Computed values

formula	space group	case	method	result	lab value
Sr<sub>4</sub>V<sub>2</sub>O<sub>4</sub>(Se<sub>2</sub>O<sub>5</sub>)(SeO<sub>3</sub>)<sub>4</sub>	Fdd2	-	optB88-vdW	lattice constant a 12.208 Å; lattice constant b 25.125 Å; lattice constant c 12.814 Å	a = 12.158, b = 25.161, c = 12.859 Å (296 K, diffraction, on the paper's own axes)
Tl<sub>2</sub>SeO<sub>4</sub>	Pnma	-	LAK	lattice constant a 8.076 Å; lattice constant b 6.085 Å; lattice constant c 11.074 Å	a = 7.939, b = 6.084, c = 10.965 Å (diffraction, on the paper's own axes)
orthorhombic perovskite SrHfO<sub>3</sub>	Pnma	at the r2SCAN geometry	G₀W₀@HSE06	calculated band gap 6.9 eV	SrHfO3 (Pnma): band gap 6.1 eV (film, spectroscopic ellipsometry)
dhcp La	P6<sub>3</sub>/mmc	-	BEEF-vdW	bulk modulus 26 GPa	bulk modulus 24.3 GPa (300 K)
Heusler Ru<sub>2</sub>MnSi	-	-	r2SCANh	spin moment of Mn 3.55 μB	-
bixbyite In2O3	Ia-3	-	PBE+D3	elastic constant C33 228 GPa; elastic constant C44 57.7 GPa; elastic constant C66 57.7 GPa	-
Fe<sub>2</sub>B<sub>2</sub>O<sub>5</sub>	P-1	-	AM05	volume 10 Å³/atom	-
D022 VPt<sub>3</sub>	-	-	HSE06+D3	spin moment of V 1.66 μB; spin moment of Pt 0.25 μB	VPt3 (phase not stated): ordered moment 1 μB (for V, 1.7 K, atomically ordered)
LiGdF<sub>4</sub>	I4<sub>1</sub>/a	-	revPBE	calculated band gap 4.7 eV	-
Nb5Ge3	I4/mcm	-	PBE0	energy of formation -0.6 eV/atom	-
LuCoC<sub>2</sub>	Amm2	-	B3LYP	volume 12 Å³/atom	-
C15 ZrFe<sub>2</sub>	-	-	RPBE	net moment 1.1 μB/atom	net moment 1.15 μB/atom (at 4.2 K, from the saturation magnetisation, on a single crystal)